Calculated properties

Crystal & Symmetry & lab value & Theory & Result \\
\hline
orthorhombic CaMgSnO$_{4}$ & Imma & - & r²SCAN & hydrostatic pressure coefficient of the energy gap 37.0 meV/GPa; theoretical derivative of the band gap with respect to ln V -4.78 eV; theoretical slope of the minimum direct gap vs. ln(V/V$_{0}$) -4.97 eV; bulk modulus 129 GPa \\
orthorhombic SrYAgTe$_{2}$S & Cmcm & - & r2SCAN+rVV10 & hydrostatic pressure coefficient of the energy gap -57.7 meV/GPa; theoretical derivative of the band gap with respect to ln V 2.85 eV; theoretical slope of the minimum direct gap vs. ln(V/V$_{0}$) 2.10 eV; bulk modulus 49.3 GPa \\
orthorhombic Cs$_{2}$AlF$_{5}$ & Pmn2$_{1}$ & - & r²SCAN & hydrostatic pressure coefficient of the energy gap 146 meV/GPa; theoretical derivative of the band gap with respect to ln V -3.60 eV; theoretical slope of the minimum direct gap vs. ln(V/V$_{0}$) -3.95 eV; bulk modulus 24.7 GPa \\
cubic ordered Ba$_{0.125}$Sr$_{0.875}$TiO$_{3}$ & Pm$\bar{3}$m & - & r²SCAN & hydrostatic pressure coefficient of the energy gap 12.2 meV/GPa; theoretical derivative of the band gap with respect to ln V -2.29 eV; bulk modulus 188 GPa \\
tetragonal AgInSiSe$_{4}$ & I$\bar{4}$ & - & r2SCAN+rVV10 & hydrostatic pressure coefficient of the energy gap 97.7 meV/GPa; theoretical derivative of the band gap with respect to ln V -3.30 eV; theoretical slope of the minimum direct gap vs. ln(V/V$_{0}$) -0.85 eV; bulk modulus 33.8 GPa \\
rhombohedral TaNS & R$\bar{3}$m & - & r2SCAN+rVV10 & hydrostatic pressure coefficient of the energy gap -12.7 meV/GPa; theoretical derivative of the band gap with respect to ln V 0.62 eV; theoretical slope of the minimum direct gap vs. ln(V/V$_{0}$) 0.63 eV; bulk modulus 48.7 GPa \\
monoclinic MnV$_{2}$Se$_{4}$ & C2/m & - & r²SCAN & hydrostatic pressure coefficient of the energy gap -8.5 meV/GPa; theoretical derivative of the band gap with respect to ln V 0.55 eV; theoretical slope of the minimum direct gap vs. ln(V/V$_{0}$) 0.42 eV; normalized volume derivative of the magnetic moment, (V/M)(dM/dV) 0.35; bulk modulus 64.7 GPa \\
tetragonal Nb$_{2}$Rh$_{2}$GaSb & I$\bar{4}$2d & - & r²SCAN & hydrostatic pressure coefficient of the energy gap -2.2 meV/GPa; theoretical derivative of the band gap with respect to ln V 0.39 eV; theoretical slope of the minimum direct gap vs. ln(V/V$_{0}$) 0.39 eV; bulk modulus 175 GPa \\
NiGaF6 & R-3 & - & r2SCAN+U & hydrostatic pressure coefficient of the energy gap -4.4 meV/GPa; theoretical derivative of the band gap with respect to ln V 0.18 eV; theoretical slope of the minimum direct gap vs. ln(V/V$_{0}$) 0.24 eV; normalized volume derivative of the magnetic moment, (V/M)(dM/dV) -0.02; bulk modulus 41.1 GPa \\
CuMoO3F2 & P21/m & - & r²SCAN & hydrostatic pressure coefficient of the energy gap -41.6 meV/GPa; theoretical derivative of the band gap with respect to ln V 3.04 eV; theoretical slope of the minimum direct gap vs. ln(V/V$_{0}$) 3.08 eV; normalized volume derivative of the magnetic moment, (V/M)(dM/dV) 0.05; bulk modulus 73.1 GPa \\
rhombohedral Co$_{2}$Ti$_{3}$P$_{6}$TeO$_{24}$ & R3 & - & r2SCAN+U & hydrostatic pressure coefficient of the energy gap -6.8 meV/GPa; theoretical derivative of the band gap with respect to ln V 0.66 eV; theoretical slope of the minimum direct gap vs. ln(V/V$_{0}$) 0.72 eV; normalized volume derivative of the magnetic moment, (V/M)(dM/dV) 0.08; bulk modulus 97.0 GPa \\
monoclinic Sr$_{2}$ZnSbP & P2$_{1}$/m & - & r2SCAN+rVV10 & hydrostatic pressure coefficient of the energy gap -47.0 meV/GPa; theoretical derivative of the band gap with respect to ln V 1.75 eV; theoretical slope of the minimum direct gap vs. ln(V/V$_{0}$) 2.27 eV; bulk modulus 37.2 GPa \\
RbSnSe2S & No. 2 & - & r2SCAN+rVV10 & hydrostatic pressure coefficient of the energy gap -115 meV/GPa; theoretical derivative of the band gap with respect to ln V 1.72 eV; theoretical slope of the minimum direct gap vs. ln(V/V$_{0}$) 1.15 eV; bulk modulus 15.0 GPa \\
orthorhombic CHKN$_{2}$ & P2$_{1}$2$_{1}$2$_{1}$ & - & r2SCAN+rVV10 & hydrostatic pressure coefficient of the energy gap 95.9 meV/GPa; theoretical derivative of the band gap with respect to ln V -2.71 eV; theoretical slope of the minimum direct gap vs. ln(V/V$_{0}$) -2.71 eV; bulk modulus 28.2 GPa \\
BaH2SiP4O14 & P-1 & - & r²SCAN & hydrostatic pressure coefficient of the energy gap 69.7 meV/GPa; theoretical derivative of the band gap with respect to ln V -3.55 eV; theoretical slope of the minimum direct gap vs. ln(V/V$_{0}$) -3.55 eV; bulk modulus 51.0 GPa \\
triclinic C$_{22}$H$_{24}$N$_{6}$O$_{12}$Zn$_{2}$ & P$\bar{1}$ & - & r2SCAN+rVV10 & hydrostatic pressure coefficient of the energy gap -41.5 meV/GPa; theoretical derivative of the band gap with respect to ln V 0.77 eV; theoretical slope of the minimum direct gap vs. ln(V/V$_{0}$) 0.74 eV; bulk modulus 18.5 GPa \\
triclinic C$_{12}$H$_{9}$Ag$_{3}$As$_{2}$N$_{2}$O$_{12}$ & P$\bar{1}$ & - & r2SCAN+rVV10 & hydrostatic pressure coefficient of the energy gap -73.3 meV/GPa; theoretical derivative of the band gap with respect to ln V 1.85 eV; theoretical slope of the minimum direct gap vs. ln(V/V$_{0}$) 2.26 eV; bulk modulus 25.3 GPa \\
monoclinic FeGeO$_{3}$ & C2/c & FeGeO3 (phase not stated): bulk modulus = 90 GPa & r2SCAN+U & hydrostatic pressure coefficient of the energy gap -25.0 meV/GPa; theoretical derivative of the band gap with respect to ln V 2.38 eV; theoretical slope of the minimum direct gap vs. ln(V/V$_{0}$) 2.32 eV; normalized volume derivative of the magnetic moment, (V/M)(dM/dV) 0.01; bulk modulus 95.2 GPa \\
Y3Fe5O12 & Ia-3d & bulk modulus = 163.97 GPa (garnet, cubic, 293 K, adiabatic, from single-crystal elastic constants, ultrasonic pulse) & r2SCAN+U & hydrostatic pressure coefficient of the energy gap -7.0 meV/GPa; theoretical derivative of the band gap with respect to ln V 1.15 eV; theoretical slope of the minimum direct gap vs. ln(V/V$_{0}$) 1.89 eV; normalized volume derivative of the magnetic moment, (V/M)(dM/dV) 0.10; bulk modulus 165 GPa \\
tetragonal InPO$_{4}$ & I4$_{1}$/amd & InPO4 (Cmcm): bulk modulus = 97 GPa (powder, synchrotron XRD in a diamond anvil cell) & r²SCAN & hydrostatic pressure coefficient of the energy gap 69.6 meV/GPa; theoretical derivative of the band gap with respect to ln V -10.5 eV; theoretical slope of the minimum direct gap vs. ln(V/V$_{0}$) -10.5 eV; bulk modulus 151 GPa \\
orthorhombic SnS & Fddd & SnS (alpha): bulk modulus = 36.6 GPa & r2SCAN+rVV10 & hydrostatic pressure coefficient of the energy gap -131 meV/GPa; theoretical derivative of the band gap with respect to ln V 4.34 eV; theoretical slope of the minimum direct gap vs. ln(V/V$_{0}$) 4.45 eV; bulk modulus 33.2 GPa \\
monoclinic Pt$_{2}$SnSe$_{6}$ & C2/m & - & r2SCAN+rVV10 & hydrostatic pressure coefficient of the energy gap -207 meV/GPa; theoretical derivative of the band gap with respect to ln V 6.58 eV; theoretical slope of the minimum direct gap vs. ln(V/V$_{0}$) 3.10 eV; bulk modulus 31.8 GPa \\
monoclinic La$_{2}$SbO$_{5}$F & P2$_{1}$/c & - & r²SCAN & hydrostatic pressure coefficient of the energy gap 49.6 meV/GPa; theoretical derivative of the band gap with respect to ln V -7.17 eV; theoretical slope of the minimum direct gap vs. ln(V/V$_{0}$) -6.22 eV; bulk modulus 145 GPa \\
wakefieldite (YVO$_{4}$) & - & pressure slope of the gap = 18.7 meV/GPa (by optical absorption, on a single crystal), bulk modulus = 138 GPa & r²SCAN & hydrostatic pressure coefficient of the energy gap 7.1 meV/GPa; theoretical derivative of the band gap with respect to ln V -0.98 eV; theoretical slope of the minimum direct gap vs. ln(V/V$_{0}$) -0.98 eV; bulk modulus 137 GPa \\
low-temperature Ag$_{7}$PS$_{6}$ argyrodite & - & - & r²SCAN & hydrostatic pressure coefficient of the energy gap 9.2 meV/GPa; theoretical derivative of the band gap with respect to ln V -0.45 eV; theoretical slope of the minimum direct gap vs. ln(V/V$_{0}$) -0.43 eV; bulk modulus 49.1 GPa \\
alpha-HfNBr & - & - & r2SCAN+rVV10 & hydrostatic pressure coefficient of the energy gap -1.6 meV/GPa; theoretical derivative of the band gap with respect to ln V 0.05 eV; theoretical slope of the minimum direct gap vs. ln(V/V$_{0}$) 0.05 eV; bulk modulus 29.5 GPa \\
monoclinic Zn$_{3}$In$_{2}$F$_{8}$ & C2/m & - & r2SCAN+rVV10 & hydrostatic pressure coefficient of the energy gap -188 meV/GPa; theoretical derivative of the band gap with respect to ln V 3.44 eV; theoretical slope of the minimum direct gap vs. ln(V/V$_{0}$) 5.14 eV; bulk modulus 18.3 GPa \\
orthorhombic BaVF$_{5}$ & P2$_{1}$2$_{1}$2$_{1}$ & - & r2SCAN+U & hydrostatic pressure coefficient of the energy gap -14.0 meV/GPa; theoretical derivative of the band gap with respect to ln V 0.52 eV; theoretical slope of the minimum direct gap vs. ln(V/V$_{0}$) 0.55 eV; normalized volume derivative of the magnetic moment, (V/M)(dM/dV) 0.05; bulk modulus 37.4 GPa \\
trigonal NaMgRhF$_{6}$ & P$\bar{3}$1c & - & r²SCAN & hydrostatic pressure coefficient of the energy gap 14.7 meV/GPa; theoretical derivative of the band gap with respect to ln V -0.61 eV; theoretical slope of the minimum direct gap vs. ln(V/V$_{0}$) -0.60 eV; bulk modulus 41.3 GPa \\
PtSe & P42/m & - & r²SCAN & hydrostatic pressure coefficient of the energy gap 8.2 meV/GPa; theoretical derivative of the band gap with respect to ln V -1.08 eV; theoretical slope of the minimum direct gap vs. ln(V/V$_{0}$) -1.42 eV; bulk modulus 132 GPa \\
C6H5BrN2 & P21/c & - & r2SCAN+rVV10 & hydrostatic pressure coefficient of the energy gap 41.6 meV/GPa; theoretical derivative of the band gap with respect to ln V -0.53 eV; theoretical slope of the minimum direct gap vs. ln(V/V$_{0}$) -0.53 eV; bulk modulus 12.7 GPa \\
monoclinic Li$_{2}$Fe$_{3}$(P$_{2}$O$_{7}$)$_{2}$ & P2$_{1}$/c & - & r2SCAN+U & hydrostatic pressure coefficient of the energy gap -29.4 meV/GPa; theoretical derivative of the band gap with respect to ln V 2.37 eV; theoretical slope of the minimum direct gap vs. ln(V/V$_{0}$) 2.34 eV; normalized volume derivative of the magnetic moment, (V/M)(dM/dV) 0.00; bulk modulus 80.5 GPa \\